Computed values

DFT-PBEsol run on cubic Ba2TiTaO6 (Fm-3m, cubic), at 3 GPa finished: density of states within about 0.2 eV of the Fermi level = 0.202 states/eV per atom
DFT-PBEsol run on ZnSiO3 (Amm2) finished: elastic Debye temperature = 490.7 K
HSE06+D3 run on orthorhombic C2N2S3 (Pnma, orthorhombic) finished: volume = 20 Å³/atom; vs measured: volume 20.20 Å³/atom (diffraction)
DFT-PBEsol run on rhombohedral Mg3Al2O6 (R3m, rhombohedral) finished: elastic constant C33 = 278.4 GPa, elastic constant C44 = 51.39 GPa, Poisson's ratio (Hill average) = 0.346, longitudinal speed of sound in a polycrystal = 8.496 km/s, transverse speed of sound in a polycrystal = 4.118 km/s, elastic Debye temperature = 628.9 K
optPBE-vdW run on hexagonal Ni6ZnIn (P-6m2, hexagonal), no spin finished: density of states within about 0.2 eV of the Fermi level = 1.619 states/eV per atom
SevenNet-0 (machine-learned potential) run on cubic Zr3As4 (I-43d, cubic), -2.4% uniaxial strain along [001] finished: energy relative to the unstrained cell = 3.204 meV/atom, uniaxial stress, positive in tension = -2.304 GPa
MACE-MPA-0 (machine-learned potential) run on orthorhombic Rh5Al3 (Cmmm, orthorhombic), +1% biaxial strain in the (001) plane finished: energy relative to the unstrained cell = 2.539 meV/atom, mean in-plane stress, positive in tension = 2.863 GPa
DFT-PBEsol run on Ag2PdF3Br (Amm2) (remark: doubtful) finished: mean electronic relative permittivity = 4.846, long-wavelength refractive index (mean over directions) = 2.201